Within DD-r2SCANH, the Br<sub>O</sub> defect (3-fold site) in HfNb<sub>3</sub>O<sub>6</sub> (R-3) (1-in-24 replacement) is found to have a calculated largest eigenvalue gap in the neighborhood of the Fermi level of 1.361 eV, a calculated energy gap between occupied and unoccupied states of 1.361 eV, a total magnetization of the cell of 1 Bohr magnetons and a highest spin magnetic moment among all atomic sites of 0.388 Bohr magnetons.

Se substituting for I in a sheet of La2GeI2 (1 in 14) was studied in DFT (r2SCAN), where its calculated largest eigenvalue gap in the neighborhood of the Fermi level equals 0.674 eV and its calculated energy gap between occupied and unoccupied states equals 0.000 eV.

Within hybrid DFT (HSE06), W substituting for Pu in Na3PuO4 (Fmmm) (1 in 4) is found to have a calculated largest eigenvalue gap in the neighborhood of the Fermi level of 1.256 eV, a calculated energy gap between occupied and unoccupied states of 1.256 eV, a total magnetization of the cell of 10 Bohr magnetons and a highest spin magnetic moment among all atomic sites of 4.101 Bohr magnetons.

Within hybrid DFT (HSE06), the Rb<sub>Cs</sub> defect (site 2 of 2) in Cs<sub>3</sub>As<sub>2</sub>Cl<sub>9</sub> (P-3m1) (1-in-6 replacement) is found to have a calculated largest eigenvalue gap in the neighborhood of the Fermi level of 3.412 eV and a calculated energy gap between occupied and unoccupied states of 3.412 eV.

The Hf<sub>Bi</sub> defect (site 2 of 2) in β-BiTaO<sub>4</sub> (1-in-4 replacement) was studied in DFT (PBEsol) (remark: doubtful: the cell isn't fully relaxed), where its calculated largest eigenvalue gap in the neighborhood of the Fermi level equals 3.116 eV and its calculated energy gap between occupied and unoccupied states equals 0.000 eV. Measurements on undoped BiTaO4 (P-1) find a band gap of 3.06 eV (powder, UV-vis diffuse reflectance).

A neutral S interstitial in Cd3Zn3SSe5 (P1) (24-atom cell) was studied in hybrid DFT (HSE06), where its calculated largest eigenvalue gap in the neighborhood of the Fermi level equals 1.589 eV and its calculated energy gap between occupied and unoccupied states equals 1.589 eV.

Within hybrid DFT (HSE06), the neutral O<sub>i</sub> defect in Zr<sub>2</sub>TiGeO<sub>8</sub> (Imm2) (36 atoms per supercell) is found to have a calculated largest eigenvalue gap in the neighborhood of the Fermi level of 4.298 eV and a calculated energy gap between occupied and unoccupied states of 4.298 eV.

S substituting for O (site 1 of 3) in titanite-type CaGe2O5 (C2/c) (1 in 20) was studied in DFT-LDA, where its calculated largest eigenvalue gap in the neighborhood of the Fermi level equals 1.501 eV and its calculated energy gap between occupied and unoccupied states equals 1.501 eV.

Within OFR2, Be<sub>3</sub>Cd<sub>12</sub>As<sub>2</sub>Se<sub>13</sub> (I-4) (dopants far apart) (remark: doubtful: the moment doesn't fit the electron count, so bands are partly filled on this k-mesh) is found to have a calculated largest eigenvalue gap in the neighborhood of the Fermi level of 0.857 eV and a calculated energy gap between occupied and unoccupied states of 0.000 eV.

Sn substituting for Zn in Cu2ZnSiS4 (Pmn21) (1 in 4) was studied in HISS, where its calculated largest eigenvalue gap in the neighborhood of the Fermi level equals 2.778 eV and its calculated energy gap between occupied and unoccupied states equals 2.778 eV. In the lab, undoped Cu2ZnSiS4 (orthorhombic, wurtzite-derived, Pmn21) shows a band gap of 3.25 eV.

ordered Mg<sub>0.625</sub>Zn<sub>0.375</sub>Se (Cmm2) was studied in hybrid DFT (HSE06), where its calculated largest eigenvalue gap in the neighborhood of the Fermi level equals 3.052 eV and its calculated energy gap between occupied and unoccupied states equals 3.052 eV.

Within hybrid DFT (HSE06), the Al<sub>Zn</sub> defect (site 1 of 4) in ordered Cd<sub>0.125</sub>Zn<sub>0.875</sub>O (Amm2) (1-in-14 replacement) is found to have a calculated largest eigenvalue gap in the neighborhood of the Fermi level of 2.103 eV and a calculated energy gap between occupied and unoccupied states of 0.000 eV.

Within DFT (r2SCAN), the Zn<sub>Ta</sub> defect in wolframite-type GaTaO<sub>4</sub> (1-in-4 replacement) is found to have a calculated largest eigenvalue gap in the neighborhood of the Fermi level of 3.301 eV and a calculated energy gap between occupied and unoccupied states of 0.000 eV. When undoped GaTaO4 (P2/c) is measured, the band gap is 4.61 eV (powder, diffuse reflectance).

Within DSH, the P<sub>O</sub> defect (site 1 of 3) in Sr<sub>2</sub>SnO<sub>4</sub> (P4<sub>2</sub>/ncm) (1-in-16 replacement) (remark: doubtful) is found to have a calculated largest eigenvalue gap in the neighborhood of the Fermi level of 1.898 eV. In experiments on undoped Sr2SnO4 (Cmce), the optical gap is 4.6 eV (roughly, at an unstated temperature, by optical absorption).

The Ag<sub>Hg</sub> defect (site 1 of 2) in BeHg<sub>3</sub>S<sub>4</sub> (I-42m) (1-in-24 replacement) was studied in hybrid DFT (HSE06) (remark: doubtful: the k-mesh, or the interpolation on it, may be too coarse), where its calculated largest eigenvalue gap in the neighborhood of the Fermi level equals 1.056 eV.

Within hybrid DFT (HSE06), the Zn<sub>In</sub> defect in SrIn<sub>2</sub>P<sub>2</sub> (R-3m) (1-in-14 replacement) is found to have a calculated largest eigenvalue gap in the neighborhood of the Fermi level of 0.709 eV and a calculated energy gap between occupied and unoccupied states of 0.000 eV.

Within DSH, the Fe<sub>In</sub> defect in InP (1-in-16 replacement) is found to have a calculated largest eigenvalue gap in the neighborhood of the Fermi level of 1.536 eV, a calculated energy gap between occupied and unoccupied states of 1.536 eV, a total magnetization of the cell of 5 Bohr magnetons and a highest spin magnetic moment among all atomic sites of 4.234 Bohr magnetons. In experiments on undoped InP (zincblende, F-43m), the band gap is 1.42 eV (0 K).

Within MGGAC, ordered Sb<sub>2</sub>S<sub>0.5</sub>Te<sub>2.5</sub> (Pm) is found to have a calculated largest eigenvalue gap in the neighborhood of the Fermi level of 0.682 eV and a calculated energy gap between occupied and unoccupied states of 0.682 eV.

Ba<sub>2</sub>CaAg<sub>2</sub>S<sub>4</sub> (C2/m) was studied in hybrid DFT (HSE06), where its calculated largest eigenvalue gap in the neighborhood of the Fermi level equals 2.510 eV and its calculated energy gap between occupied and unoccupied states equals 2.510 eV.

A neutral S vacancy in W3MoS2Te6 (Pmm2) (24-atom cell) was studied in B1WC (remark: doubtful), where its calculated largest eigenvalue gap in the neighborhood of the Fermi level equals 0.606 eV and its calculated energy gap between occupied and unoccupied states equals 0.606 eV.

ThRu<sub>4</sub>P<sub>12</sub> (Im-3) was studied in hybrid DFT (HSE06), where its calculated largest eigenvalue gap in the neighborhood of the Fermi level equals 0.370 eV and its calculated energy gap between occupied and unoccupied states equals 0.370 eV.

Within hybrid DFT (HSE06), In2Ga2PAs3 (Amm2) is found to have a calculated largest eigenvalue gap in the neighborhood of the Fermi level of 0.817 eV and a calculated energy gap between occupied and unoccupied states of 0.817 eV.

Within hybrid DFT (HSE06), Nb substituting for Ge in kesterite Cu2ZnGeS4 (I-4) (1 in 4) (remark: doubtful) is found to have a calculated largest eigenvalue gap in the neighborhood of the Fermi level of 0.821 eV. In the lab, undoped Cu2ZnGeS4 (I-4) shows a band gap of 2.25 eV (single crystal, spectroscopic ellipsometry at room temperature).

Within MN12-SX, the F<sub>Cl</sub> defect (site 2 of 3) in La<sub>2</sub>H<sub>2</sub>Cl<sub>3</sub>I (P3m1) (1-in-12 replacement) is found to have a calculated largest eigenvalue gap in the neighborhood of the Fermi level of 4.407 eV and a calculated energy gap between occupied and unoccupied states of 4.407 eV.

The Ge<sub>P</sub> defect in Ag<sub>3</sub>PSe<sub>4</sub> (Pmn2<sub>1</sub>) (1-in-4 replacement) was studied in hybrid DFT (HSE06), where its calculated largest eigenvalue gap in the neighborhood of the Fermi level equals 1.384 eV and its calculated energy gap between occupied and unoccupied states equals 0.000 eV.

Within hybrid DFT (HSE06), the neutral O<sub>i</sub> defect in ordered Cd<sub>0.75</sub>Hg<sub>0.25</sub>Se<sub>0.5</sub>Te<sub>0.5</sub> (Amm2) (32 atoms per supercell) is found to have a calculated largest eigenvalue gap in the neighborhood of the Fermi level of 0.995 eV and a calculated energy gap between occupied and unoccupied states of 0.995 eV.

Within optB86b-vdW, ordered In<sub>0.5</sub>Al<sub>0.5</sub>P<sub>0.5</sub>As<sub>0.5</sub> (P-4m2) is found to have a calculated largest eigenvalue gap in the neighborhood of the Fermi level of 1.021 eV and a calculated energy gap between occupied and unoccupied states of 1.021 eV.

Within hybrid DFT (HSE06), the La<sub>Zr</sub> defect in scheelite-type ZrSiO<sub>4</sub> (1-in-4 replacement) is found to have a calculated largest eigenvalue gap in the neighborhood of the Fermi level of 4.876 eV, a calculated energy gap between occupied and unoccupied states of 0.477 eV, a total magnetization of the cell of 1 Bohr magnetons and a highest spin magnetic moment among all atomic sites of 0.313 Bohr magnetons. Experiment gives undoped ZrSiO4 (amorphous) a band gap of 6.0 eV.

The neutral V<sub>In</sub> defect in Cs<sub>2</sub>RbInI<sub>4</sub> (P2/m) (32 atoms per supercell) was studied in hybrid DFT (HSE06), where its calculated largest eigenvalue gap in the neighborhood of the Fermi level equals 3.242 eV, its calculated energy gap between occupied and unoccupied states equals 0.000 eV, its total magnetization of the cell equals 1 Bohr magnetons and its highest spin magnetic moment among all atomic sites equals 0.170 Bohr magnetons.

Within r2SCAN+D3(BJ)-ATM, trirutile ZnTa<sub>2</sub>O<sub>6</sub> is found to have a calculated largest eigenvalue gap in the neighborhood of the Fermi level of 3.453 eV and a calculated energy gap between occupied and unoccupied states of 3.453 eV. Experimentally, ZnTa2O6 (Pbcn) has a band gap of 4.36 eV.

Within optPBE-vdW, anticotunnite Li<sub>2</sub>S is found to have a calculated largest eigenvalue gap in the neighborhood of the Fermi level of 4.095 eV and a calculated energy gap between occupied and unoccupied states of 4.095 eV.

Within hybrid DFT (HSE06), the point defect V_{Sn}^× in SnCaN2 (R-3m) (28-atom host supercell) is found to have a calculated largest eigenvalue gap in the neighborhood of the Fermi level of 1.147 eV, a calculated energy gap between occupied and unoccupied states of 0.000 eV, a total magnetization of the cell of 4 Bohr magnetons and a highest spin magnetic moment among all atomic sites of 0.448 Bohr magnetons. Experiment gives undoped SnCaN2 (R-3m) a band gap of 2.3 eV (UV-vis diffuse reflectance).